Relaxed structures from a DFT study of Mg on C's site in Si2CN4 (Aea2)

They can include metastable forms and reference structures, such as a clean host or a free molecule. Learned potentials proposed many of the starting structures, and made any amorphous part.

A periodic cell (C11MgN48Si24, charge +1, atomic moments summing to 0.6 μB), relaxed in r2SCAN with forces of up to 0.18 eV/Å left:
84
Lattice="10.9346 0 0 5.4673 -6.963 -7.2743 5.4673 6.963 -7.2743" pbc="T T T"
C 16.531 -0.073 -14.316
N 19.161 1.189 -12.198
N 13.804 -1.304 -11.899
C 13.653 -0.109 -11.862
C 19.215 0.011 -11.845
N 13.496 1.083 -11.764
N 19.294 -1.156 -11.595
Si 14.237 4.182 -9.765
Si 7.681 -4.205 -9.693
Si 13.159 -4.129 -9.685
Si 15.931 -2.84 -9.686
Si 11.537 2.805 -9.664
Si 16.912 2.857 -9.658
Si 8.765 4.106 -9.678
Si 10.399 -2.816 -9.65
N 16.356 -1.195 -9.453
C 11.007 -0.017 -9.369
C 16.394 0.019 -9.448
N 11.241 1.168 -9.355
N 16.434 1.234 -9.403
N 10.778 -1.202 -9.321
N 14.369 -3.116 -8.96
N 7.534 3.117 -8.953
N 15.77 4.014 -8.955
N 17.072 -3.933 -8.948
N 11.624 -3.829 -8.949
N 8.871 -3.204 -8.935
N 13.049 3.265 -8.931
N 10.284 3.746 -8.937
Si 5.936 -4.515 -7.299
Si 11.499 -4.197 -7.283
Si 8.659 -2.923 -7.25
Si 14.276 -2.745 -7.276
Si 7.629 2.787 -7.261
Si 13.263 2.932 -7.252
Si 10.421 4.074 -7.26
Si 15.922 4.586 -7.272
N 16.239 -6.141 -7.183
Mg 14.136 -5.961 -7.054
N 15.68 6.526 -7.146
N 11.559 -5.911 -7.03
N 14 -1.103 -6.971
C 8.051 -0.089 -6.986
C 13.858 0.105 -7.004
N 7.791 1.099 -6.995
N 13.728 1.307 -6.983
N 10.667 5.76 -7.002
N 8.294 -1.279 -6.927
N 13.038 -3.769 -6.559
N 7.486 -4.018 -6.544
N 15.729 -3.359 -6.525
N 10.22 -3.332 -6.535
N 11.708 3.197 -6.518
N 6.174 3.439 -6.521
N 8.938 3.637 -6.511
N 14.394 4.054 -6.511
Si 5.003 -2.86 -4.875
Si 10.423 -2.891 -4.88
Si 11.515 2.774 -4.854
Si 5.981 2.864 -4.886
Si 7.681 -4.268 -4.845
Si 13.184 -4.107 -4.848
C 5.457 0.007 -4.767
N 5.545 1.217 -4.771
Si 8.763 4.043 -4.846
Si 14.225 4.185 -4.789
N 10.796 -1.256 -4.713
N 5.364 -1.201 -4.726
C 10.981 -0.062 -4.704
N 11.165 1.131 -4.652
N 6.195 -3.821 -4.074
N 11.665 -3.826 -4.094
N 8.923 -3.273 -4.126
N 3.474 -3.188 -4.088
N 7.53 3.072 -4.096
N 13.02 3.157 -4.097
N 10.284 3.728 -4.087
N 4.808 3.828 -4.063
N 8.28 -1.125 -2.504
C 8.223 0.042 -2.268
C 2.769 -0.049 -2.175
N 2.654 1.15 -2.165
N 2.896 -1.247 -2.125
N 8.175 1.224 -1.898

A periodic cell (C11MgN48Si24), relaxed in r2SCAN with forces of up to 0.23 eV/Å left:
84
Lattice="10.9346 0 0 5.4673 -6.963 -7.2743 5.4673 6.963 -7.2743" pbc="T T T"
C 16.463 -0.101 -14.271
N 13.801 -1.231 -11.925
C 13.677 -0.034 -11.864
C 19.117 0.031 -11.765
N 18.92 1.219 -11.798
N 13.566 1.16 -11.734
N 19.293 -1.16 -11.646
Si 7.612 -4.223 -9.672
Si 13.175 -4.149 -9.688
Si 8.802 4.092 -9.658
Si 14.17 4.162 -9.699
Si 10.389 -2.913 -9.64
Si 15.881 -2.78 -9.643
Si 11.525 2.718 -9.648
Si 16.886 2.919 -9.647
N 16.331 -1.154 -9.385
C 10.983 -0.115 -9.37
C 16.391 0.062 -9.417
N 11.23 1.066 -9.404
N 16.453 1.273 -9.401
N 10.743 -1.297 -9.271
N 15.722 4.018 -8.956
N 16.985 -3.951 -8.942
N 11.626 -3.927 -8.938
N 8.86 -3.331 -8.911
N 14.332 -3.11 -8.924
N 13.031 3.149 -8.895
N 7.503 3.219 -8.931
N 10.281 3.645 -8.897
N 16.274 6.386 -7.678
Si 15.936 4.717 -7.325
Si 5.888 -4.567 -7.177
Si 11.463 -4.221 -7.239
Si 8.638 -2.914 -7.246
Si 14.23 -2.829 -7.219
Si 7.605 2.845 -7.248
Si 13.275 2.869 -7.201
Si 10.451 4.029 -7.23
N 5.358 -6.139 -7.119
N 8.272 -1.247 -7.051
C 8.045 -0.052 -7.066
N 11.155 -5.865 -6.952
N 7.81 1.142 -7.042
N 10.844 5.664 -6.992
N 13.976 -1.164 -6.918
C 13.855 0.042 -6.947
N 13.748 1.25 -6.91
N 7.461 -3.948 -6.507
N 12.952 -3.754 -6.491
N 15.706 -3.358 -6.485
N 10.197 -3.262 -6.53
N 11.676 3.059 -6.471
N 6.154 3.468 -6.52
N 8.936 3.667 -6.492
N 14.382 4.03 -6.513
Si 10.373 -2.856 -4.875
Si 5.973 2.885 -4.903
Si 7.664 -4.212 -4.825
Si 13.136 -4.113 -4.81
Si 4.98 -2.86 -4.849
N 10.711 -1.163 -4.787
C 5.499 0.002 -4.752
N 5.613 1.21 -4.764
Si 11.476 2.806 -4.784
Si 8.736 4.11 -4.84
Si 14.207 4.209 -4.807
N 5.389 -1.205 -4.699
C 10.876 0.005 -4.597
N 11.01 1.183 -4.25
N 11.619 -3.714 -4.064
N 3.447 -3.161 -4.069
N 8.875 -3.185 -4.1
N 13.004 3.15 -4.071
N 7.503 3.153 -4.086
N 4.772 3.782 -4.052
N 10.258 3.81 -4.063
N 6.17 -3.832 -4.041
N 8.093 -1.187 -2.32
C 8.201 0.006 -2.264
N 2.198 1.025 -2.173
N 8.414 1.219 -2.194
N 3.169 -1.191 -2.084
C 2.716 -0.084 -2.143
Mg 10.769 0.813 -1.915

A periodic cell (C11MgN48Si24, charge -1, atomic moments summing to 0.6 μB), relaxed in r2SCAN with forces of up to 0.32 eV/Å left:
84
Lattice="10.9346 0 0 5.4673 -6.963 -7.2743 5.4673 6.963 -7.2743" pbc="T T T"
C 16.436 0.007 -14.322
Mg 20.549 0.156 -13.583
N 19.124 1.073 -12.11
C 13.698 0.023 -11.9
N 13.557 1.22 -11.896
N 13.839 -1.174 -11.839
C 19.147 -0.067 -11.582
N 19.332 -1.209 -11.295
Si 7.769 -4.046 -9.755
Si 11.472 2.799 -9.758
Si 13.217 -4.181 -9.7
Si 10.5 -2.829 -9.732
Si 15.94 -2.793 -9.702
N 10.906 1.199 -9.703
Si 16.971 2.863 -9.658
Si 14.197 4.077 -9.676
Si 8.786 4.186 -9.724
C 10.947 -0.006 -9.607
N 10.974 -1.208 -9.485
N 16.169 -1.137 -9.416
C 16.426 0.039 -9.416
N 16.679 1.22 -9.363
N 17.208 -3.688 -8.966
N 14.442 -3.229 -8.951
N 12.998 3.03 -8.972
N 7.555 3.261 -8.951
N 10.298 3.803 -8.966
N 11.708 -3.802 -8.947
N 8.998 -3.133 -8.945
N 15.719 3.799 -8.901
N 12.729 0.793 -7.375
Si 6.099 -4.115 -7.294
Si 11.522 -4.149 -7.276
Si 14.269 -2.887 -7.277
Si 8.846 -2.749 -7.282
Si 13.053 2.471 -7.311
Si 7.716 2.9 -7.278
Si 10.473 4.144 -7.285
C 13.309 -0.247 -7.177
C 8.326 0.08 -7.069
N 8.143 1.271 -7.071
Si 15.633 3.836 -7.149
N 11.043 -5.751 -7.005
N 8.515 -1.112 -7.012
N 10.896 5.768 -7.026
N 5.547 -5.632 -6.891
N 13.854 -1.295 -6.934
N 13.061 -3.882 -6.532
N 7.618 -3.701 -6.547
N 10.358 -3.123 -6.514
N 15.793 -3.14 -6.537
N 6.224 3.23 -6.516
N 11.647 3.15 -6.536
N 8.943 3.857 -6.531
N 14.436 2.806 -6.446
N 15.023 5.19 -6.322
Si 14.365 4.13 -5.057
Si 7.734 -4.11 -4.885
Si 4.976 -2.807 -4.865
Si 6.095 2.804 -4.853
Si 13.197 -4.224 -4.847
Si 10.483 -2.803 -4.824
Si 11.552 2.858 -4.843
Si 8.797 4.176 -4.844
N 5.219 -1.172 -4.561
C 5.543 -0.012 -4.631
C 11.013 0.021 -4.559
N 5.88 1.141 -4.637
N 10.876 -1.183 -4.513
N 11.148 1.22 -4.539
N 11.685 -3.826 -4.086
N 6.234 -3.714 -4.125
N 3.477 -3.248 -4.104
N 8.964 -3.188 -4.089
N 7.615 3.162 -4.097
N 13.057 3.263 -4.146
N 4.849 3.681 -4.082
N 10.321 3.838 -4.109
N 2.982 -1.132 -2.26
C 2.82 0.068 -2.265
N 8.224 -1.27 -2.216
C 8.163 -0.066 -2.212
N 2.659 1.262 -2.217
N 8.092 1.14 -2.12

A periodic cell (C11MgN48Si24, charge -2), relaxed in r2SCAN with forces of up to 0.25 eV/Å left:
84
Lattice="10.9346 0 0 5.4673 -6.963 -7.2743 5.4673 6.963 -7.2743" pbc="T T T"
C 16.429 -0.001 -14.334
Mg 10.415 0.254 -13.251
N 19.271 1.183 -12.024
N 13.881 -1.195 -11.783
C 13.748 0.008 -11.747
C 19.139 -0.004 -11.707
N 13.627 1.202 -11.62
N 19.181 -1.177 -11.454
Si 7.75 -4.027 -9.762
Si 10.468 -2.798 -9.759
Si 11.413 2.847 -9.776
Si 14.139 4.047 -9.788
Si 13.164 -4.195 -9.735
Si 15.916 -2.857 -9.699
N 10.869 1.226 -9.658
Si 16.905 2.842 -9.682
Si 8.715 4.221 -9.731
N 11.01 -1.188 -9.555
C 10.943 0.019 -9.611
N 16.225 -1.198 -9.429
C 16.418 -0.005 -9.427
N 16.622 1.187 -9.366
N 11.656 -3.807 -8.978
N 14.39 -3.24 -8.978
N 8.956 -3.05 -8.976
N 12.924 3.094 -8.987
N 7.492 3.268 -8.974
N 10.221 3.824 -8.97
N 17.149 -3.807 -8.948
N 15.663 3.813 -8.946
N 12.857 0.89 -7.373
Si 11.485 -4.15 -7.299
Si 14.219 -2.887 -7.305
Si 8.887 -2.596 -7.313
Si 13.001 2.582 -7.339
Si 7.652 2.949 -7.292
Si 10.415 4.153 -7.29
Si 6.177 -4.023 -7.206
N 8.918 -0.899 -7.218
C 13.334 -0.199 -7.198
Si 15.638 4.025 -7.198
C 8.459 0.21 -7.132
N 11.021 -5.76 -7.028
N 13.769 -1.301 -6.983
N 8.032 1.33 -7
N 10.907 5.757 -7.028
N 13.019 -3.884 -6.556
N 15.727 -3.123 -6.571
N 6.16 3.275 -6.553
N 7.585 -3.281 -6.532
N 10.342 -3.13 -6.542
N 11.56 3.124 -6.541
N 14.329 3.126 -6.497
N 8.884 3.9 -6.539
N 6.36 -5.4 -6.274
N 15.232 5.399 -6.298
Si 7.465 -4.335 -5.105
Si 14.339 4.293 -5.087
Si 13.163 -4.176 -4.863
Si 4.914 -2.77 -4.891
Si 6.024 2.859 -4.891
Si 10.371 -2.875 -4.834
Si 11.539 2.813 -4.842
Si 8.77 4.161 -4.838
C 5.449 0.043 -4.68
N 5.729 1.212 -4.681
N 5.168 -1.126 -4.619
C 11 -0.043 -4.571
N 11.202 1.153 -4.558
N 10.806 -1.238 -4.518
N 8.865 -3.279 -4.16
N 11.628 -3.876 -4.114
N 6.139 -3.672 -4.118
N 3.391 -3.137 -4.128
N 7.552 3.166 -4.128
N 13.026 3.286 -4.15
N 4.802 3.758 -4.112
N 10.278 3.752 -4.103
N 8.207 -1.274 -2.296
C 8.133 -0.074 -2.272
C 2.829 0.103 -2.25
N 2.764 1.305 -2.26
N 2.908 -1.106 -2.188
N 8.058 1.136 -2.183

A periodic cell (C11MgN48Si24, charge +2), relaxed in r2SCAN with forces of up to 0.21 eV/Å left:
84
Lattice="10.9346 0 0 5.4673 -6.963 -7.2743 5.4673 6.963 -7.2743" pbc="T T T"
C 16.279 0.067 -14.306
N 13.649 -1.211 -12.135
C 19.171 0.085 -11.876
N 19.034 1.281 -11.896
N 19.312 -1.112 -11.801
C 13.597 -0.02 -11.828
N 13.508 1.157 -11.641
Si 7.652 -4.163 -9.737
Si 13.136 -4.125 -9.655
Si 10.374 -2.804 -9.659
Si 15.889 -2.827 -9.669
Si 11.472 2.813 -9.651
Si 16.912 2.797 -9.701
Si 8.715 4.112 -9.676
Si 14.201 4.189 -9.684
C 16.424 -0.024 -9.451
N 16.384 -1.233 -9.402
C 10.879 0.016 -9.361
N 16.462 1.185 -9.45
N 10.658 -1.171 -9.34
N 11.094 1.204 -9.32
N 17.062 -3.914 -8.942
N 11.613 -3.759 -8.928
N 8.865 -3.265 -8.921
N 14.352 -3.114 -8.941
N 7.521 3.085 -8.947
N 12.995 3.207 -8.93
N 10.251 3.829 -8.94
N 15.735 3.829 -8.942
Si 5.983 -4.284 -7.26
Si 11.49 -4.09 -7.254
Si 14.237 -2.76 -7.257
Si 7.642 2.704 -7.271
Si 13.163 2.886 -7.252
Si 10.384 4.193 -7.275
Si 15.896 4.233 -7.278
N 5.451 -6.122 -7.191
Si 8.684 -2.914 -7.246
N 6.097 6.79 -7.096
N 11.238 -5.782 -6.989
N 8.202 -1.311 -6.968
N 14.048 -1.098 -6.979
C 8.089 -0.11 -6.983
C 13.773 0.081 -6.981
Mg 7.986 5.835 -7.004
N 10.271 5.917 -7.022
N 7.963 1.096 -6.935
N 13.511 1.263 -6.925
N 7.518 -3.989 -6.497
N 12.971 -3.662 -6.505
N 15.717 -3.31 -6.498
N 10.212 -3.217 -6.505
N 6.178 3.26 -6.501
N 11.639 3.327 -6.516
N 8.83 3.788 -6.546
N 14.376 3.906 -6.517
Si 11.464 2.875 -4.86
Si 7.664 -4.166 -4.778
Si 13.137 -4.068 -4.842
Si 4.961 -2.826 -4.839
Si 10.389 -2.784 -4.843
Si 5.964 2.834 -4.823
Si 8.705 4.09 -4.816
Si 14.204 4.235 -4.826
N 5.406 -1.204 -4.676
C 5.482 0.002 -4.683
C 10.91 0.05 -4.687
N 11.078 1.247 -4.677
N 10.742 -1.144 -4.647
N 5.555 1.209 -4.643
N 6.141 -3.822 -4.062
N 11.617 -3.746 -4.085
N 8.874 -3.157 -4.087
N 3.415 -3.083 -4.083
N 7.494 3.16 -4.067
N 12.97 3.243 -4.106
N 4.774 3.832 -4.072
N 10.229 3.826 -4.09
N 2.56 1.113 -2.381
C 2.66 -0.06 -2.212
N 8.385 -1.156 -2.111
C 8.228 0.04 -2.134
N 8.067 1.233 -2.09
N 2.728 -1.254 -1.878

A periodic cell (C11MgN48Si24, charge +3, atomic moments summing to 0.6 μB), relaxed in r2SCAN with forces of up to 0.19 eV/Å left:
84
Lattice="10.9346 0 0 5.4673 -6.963 -7.2743 5.4673 6.963 -7.2743" pbc="T T T"
N 11.811 0.109 -14.312
C 16.298 0.069 -14.313
N 13.657 -1.174 -12.127
N 19.294 -1.137 -11.993
C 19.172 0.063 -11.949
N 19.057 1.26 -11.865
C 13.603 0.02 -11.829
N 13.514 1.2 -11.665
Si 7.66 -4.149 -9.731
Si 13.135 -4.132 -9.657
Si 10.38 -2.794 -9.67
Si 15.871 -2.831 -9.68
Si 16.951 2.743 -9.738
Si 11.429 2.823 -9.678
Si 8.695 4.135 -9.687
Si 14.172 4.188 -9.679
N 10.663 -1.159 -9.384
N 16.372 -1.247 -9.413
C 10.857 0.031 -9.39
C 16.448 -0.047 -9.435
N 16.521 1.159 -9.389
N 11.043 1.223 -9.333
N 15.711 3.714 -8.952
N 17.071 -3.874 -8.946
N 11.614 -3.754 -8.932
N 8.876 -3.248 -8.926
N 14.35 -3.131 -8.939
N 7.519 3.094 -8.95
N 12.947 3.215 -8.941
N 10.226 3.847 -8.949
Si 6.013 -4.11 -7.26
Si 11.494 -4.092 -7.257
Si 8.721 -2.876 -7.254
Si 14.219 -2.768 -7.263
Si 7.683 2.707 -7.284
Si 13.03 2.82 -7.279
Si 15.753 3.612 -7.308
Si 10.36 4.205 -7.284
N 5.612 -5.94 -7.126
N 11.238 -5.777 -6.996
N 8.277 -1.266 -6.986
N 13.979 -1.124 -6.976
C 8.174 -0.07 -6.981
C 13.662 0.036 -7.01
N 13.365 1.208 -6.986
Mg 8.094 5.899 -7.007
N 10.294 5.917 -7.023
N 8.062 1.135 -6.906
N 8.793 3.844 -6.551
N 7.53 -3.898 -6.489
N 12.986 -3.704 -6.514
N 10.231 -3.205 -6.503
N 15.713 -3.232 -6.497
N 6.169 3.152 -6.482
N 11.575 3.307 -6.507
N 14.319 3.735 -6.509
Si 13.145 -4.096 -4.851
Si 7.662 -4.123 -4.778
Si 4.939 -2.8 -4.827
Si 10.403 -2.783 -4.84
Si 5.967 2.811 -4.762
Si 11.432 2.863 -4.844
Si 8.693 4.127 -4.812
Si 14.181 4.196 -4.832
C 10.924 0.04 -4.65
N 5.393 -1.195 -4.611
N 10.802 -1.161 -4.609
C 5.473 0.005 -4.609
N 5.547 1.21 -4.554
N 11.052 1.241 -4.636
N 6.125 -3.808 -4.081
N 11.614 -3.783 -4.102
N 3.396 -3.081 -4.09
N 8.877 -3.127 -4.079
N 7.493 3.181 -4.066
N 12.945 3.242 -4.099
N 4.76 3.833 -4.084
N 10.211 3.831 -4.093
N 2.575 1.134 -2.385
C 2.658 -0.042 -2.22
C 8.253 0.03 -2.116
N 8.048 1.215 -2.119
N 8.469 -1.157 -2.04
N 2.715 -1.235 -1.879

A periodic cell (C11MgN48Si24, charge +2), relaxed in r2SCAN with forces of up to 0.14 eV/Å left:
84
Lattice="10.9346 0 0 5.4673 -6.963 -7.2743 5.4673 6.963 -7.2743" pbc="T T T"
N 21.238 0.062 -14.387
C 16.528 -0.077 -14.319
N 19.172 1.199 -12.148
N 13.807 -1.289 -11.891
C 13.658 -0.093 -11.885
C 19.229 0.01 -11.833
N 13.501 1.102 -11.822
N 19.316 -1.167 -11.648
Si 7.703 -4.206 -9.71
Si 13.172 -4.124 -9.687
Si 10.414 -2.82 -9.664
Si 15.923 -2.83 -9.708
Si 11.511 2.798 -9.67
Si 16.933 2.802 -9.678
Si 8.743 4.115 -9.667
Si 14.238 4.149 -9.747
C 16.415 -0.011 -9.455
N 16.388 -1.221 -9.444
C 11.003 -0.021 -9.375
N 11.219 1.166 -9.351
N 16.446 1.199 -9.417
N 10.79 -1.21 -9.337
N 17.092 -3.892 -8.959
N 11.635 -3.835 -8.953
N 14.375 -3.108 -8.96
N 7.538 3.088 -8.954
N 15.759 3.89 -8.953
N 8.89 -3.212 -8.941
N 13.022 3.254 -8.936
N 10.271 3.758 -8.943
Si 6.012 -4.255 -7.291
Si 11.498 -4.197 -7.288
Si 8.721 -2.896 -7.261
Si 14.252 -2.734 -7.285
Si 7.652 2.747 -7.267
Si 13.206 2.896 -7.262
Si 10.397 4.075 -7.266
Si 15.908 4.311 -7.27
N 5.792 -6.161 -7.2
N 11.599 -5.924 -7.034
Mg 13.833 -5.897 -7.014
C 8.119 -0.092 -6.983
C 13.809 0.086 -6.999
N 7.845 1.087 -6.983
N 13.68 1.286 -6.994
N 10.644 5.77 -7.002
N 8.378 -1.274 -6.925
N 13.949 -1.12 -6.946
N 13.052 -3.804 -6.559
N 7.515 -3.92 -6.529
N 10.244 -3.336 -6.525
N 15.71 -3.317 -6.514
N 11.674 3.196 -6.521
N 6.17 3.296 -6.514
N 8.916 3.654 -6.517
N 14.368 3.975 -6.51
Si 10.427 -2.886 -4.869
Si 5.993 2.816 -4.853
Si 11.5 2.772 -4.857
Si 8.752 4.057 -4.851
Si 7.687 -4.241 -4.837
Si 13.181 -4.103 -4.829
Si 4.989 -2.851 -4.843
Si 14.226 4.158 -4.795
N 10.822 -1.26 -4.695
N 5.39 -1.221 -4.689
C 10.988 -0.063 -4.695
C 5.471 -0.014 -4.712
N 5.552 1.192 -4.691
N 11.155 1.131 -4.646
N 6.18 -3.839 -4.083
N 11.657 -3.844 -4.1
N 8.918 -3.25 -4.118
N 3.456 -3.164 -4.083
N 7.537 3.075 -4.092
N 13.01 3.159 -4.104
N 10.272 3.729 -4.096
N 4.813 3.809 -4.075
N 8.389 -1.129 -2.393
C 2.748 -0.054 -2.167
C 8.286 0.045 -2.23
N 2.66 1.147 -2.209
N 2.843 -1.253 -2.063
N 8.212 1.237 -1.892

A periodic cell (C23MgN96Si48, charge -2), relaxed in r2SCAN:
168
Lattice="0 -13.9259 0 0 0 -14.5487 10.9346 -6.963 -7.2743" pbc="T T T"
N 10.225 -17.042 -21.082
N 9.776 -8.524 -20.804
Mg 10.39 -6.704 -20.486
Si 8.866 -9.623 -19.616
Si 7.698 -18.11 -19.395
Si 10.371 -16.701 -19.397
N 8.324 -5.783 -19.265
C 10.923 -13.893 -19.167
N 10.667 -15.069 -19.103
C 8.192 -6.973 -18.957
N 7.531 -10.634 -18.718
N 8.237 -8.146 -18.713
N 8.844 -17.071 -18.646
N 10.249 -10.172 -18.619
Si 7.71 -11.024 -17.072
Si 8.71 -16.693 -16.974
Si 4.965 -9.789 -17.04
Si 10.423 -9.787 -16.983
Si 6 -4.156 -16.955
N 5.391 -8.157 -16.889
C 8.218 -13.869 -16.79
N 8.104 -12.671 -16.822
C 5.524 -6.97 -16.782
N 8.329 -15.072 -16.692
N 10.86 -8.165 -16.692
C 10.924 -6.959 -16.745
N 5.672 -5.778 -16.632
N 6.188 -10.733 -16.27
N 3.446 -10.066 -16.271
N 7.505 -17.678 -16.214
N 10.217 -17.076 -16.214
N 8.912 -10.11 -16.218
N 4.78 -3.181 -16.217
Si 6.034 -11.092 -14.596
Si 8.756 -9.776 -14.552
Si 3.376 -9.596 -14.602
Si 7.671 -18.062 -14.545
Si 4.954 -16.736 -14.536
Si 10.385 -16.738 -14.541
Si 0.652 -10.984 -14.459
N 3.406 -7.902 -14.548
Si 2.183 -4.056 -14.528
C 2.957 -6.794 -14.412
N 5.393 -15.125 -14.299
C 5.53 -13.926 -14.349
N 5.685 -12.733 -14.347
C 8.23 -6.956 -14.311
N 8.078 -5.76 -14.316
N 10.773 -15.118 -14.245
N 8.391 -8.149 -14.244
N 2.545 -5.675 -14.239
N 6.153 -17.735 -13.79
N 8.874 -17.09 -13.778
N 7.547 -10.757 -13.825
N 2.073 -10.256 -13.8
N 4.831 -10.135 -13.847
N 10.268 -10.132 -13.785
N 0.694 -3.7 -13.79
N 3.436 -3.118 -13.787
N 0.85 -12.36 -13.534
Si 1.962 -11.326 -12.377
Si 8.717 -16.756 -12.096
Si 7.657 -11.113 -12.148
Si 4.849 -9.853 -12.147
Si 10.391 -9.785 -12.103
Si 6.003 -4.205 -12.117
Si 0.543 -4.112 -12.123
Si 3.291 -2.816 -12.095
C 8.167 -13.947 -11.882
N 8.023 -12.752 -11.903
N 5.225 -8.206 -11.853
C 5.434 -7.024 -11.897
C 10.904 -6.956 -11.86
N 0.246 -5.756 -11.89
N 5.648 -5.831 -11.883
N 2.97 -15.132 -11.775
N 8.307 -15.145 -11.801
C 2.813 -13.931 -11.754
N 10.727 -8.148 -11.824
N 2.678 -12.74 -11.641
N 7.524 -17.77 -11.367
N 10.242 -17.089 -11.354
N 6.141 -10.759 -11.425
N 0.645 -10.682 -11.358
N 3.357 -10.256 -11.45
N 8.883 -10.179 -11.364
N 2.071 -3.788 -11.364
N 4.804 -3.227 -11.358
Si 5.936 -11.148 -9.768
Si 3.204 -9.873 -9.811
Si 7.684 -18.111 -9.686
Si 4.952 -16.791 -9.684
Si 10.409 -16.743 -9.667
Si 0.492 -11.087 -9.725
Si 8.678 -9.825 -9.682
Si 2.213 -4.19 -9.698
N 5.484 -12.777 -9.632
C 5.418 -13.973 -9.535
N 0.048 -12.716 -9.478
N 2.827 -8.222 -9.524
N 8.198 -8.208 -9.493
C 2.703 -7.024 -9.517
C 8.148 -7.006 -9.465
N 5.342 -15.173 -9.39
N 10.783 -15.099 -9.412
C 10.919 -13.896 -9.427
N 2.582 -5.82 -9.441
N 8.096 -5.8 -9.377
N 8.878 -17.107 -8.952
N 2.001 -10.786 -8.955
N 7.46 -10.84 -8.998
N 4.722 -10.191 -8.997
N 6.163 -17.771 -8.94
N 10.211 -10.069 -8.908
N 0.707 -3.8 -8.934
N 3.44 -3.232 -8.931
Si 8.718 -16.785 -7.265
N 7.387 -13.016 -7.346
Si 7.535 -11.329 -7.333
Si 2.158 -11.126 -7.293
Si 4.881 -9.829 -7.327
Si 5.998 -4.196 -7.262
Si 0.546 -4.143 -7.261
Si 3.283 -2.844 -7.264
C 7.85 -14.106 -7.152
Si 10.187 -9.89 -7.157
N 5.246 -8.191 -7.075
C 5.413 -7 -7.062
N 2.914 -15.137 -7.02
C 2.717 -13.947 -7.042
N 2.517 -12.759 -6.998
C 0 -6.96 -7.007
N 0.164 -5.766 -6.974
N 5.57 -5.804 -6.984
N 8.259 -15.213 -6.915
N 6.088 -10.772 -6.567
N 3.37 -10.156 -6.553
N 7.521 -17.801 -6.529
N 0.654 -10.761 -6.518
N 8.862 -10.783 -6.485
N 2.059 -3.795 -6.496
N 4.8 -3.197 -6.513
Si 6.048 -11.086 -4.879
Si 3.257 -9.801 -4.876
Si 4.968 -16.759 -4.839
Si 0.518 -11.098 -4.834
Si 2.204 -4.141 -4.814
N 5.381 -15.143 -4.567
C 5.545 -13.94 -4.608
N 0.143 -12.726 -4.561
N 5.715 -12.748 -4.589
N 2.907 -8.157 -4.628
C 2.735 -6.965 -4.608
N 2.565 -5.77 -4.529
N 6.158 -17.797 -4.102
N 2.029 -10.73 -4.094
N 4.765 -10.183 -4.148
N 0.688 -3.763 -4.067
N 3.438 -3.169 -4.091
Si 2.215 -11.068 -2.404
Si 0.501 -4.089 -2.375
Si 3.272 -2.79 -2.418
N 2.934 -15.082 -2.162
C 2.789 -13.883 -2.191
N 2.66 -12.686 -2.177
N 0.119 -5.732 -2.117
N 0.681 -10.777 -1.655
N 2.035 -3.728 -1.666
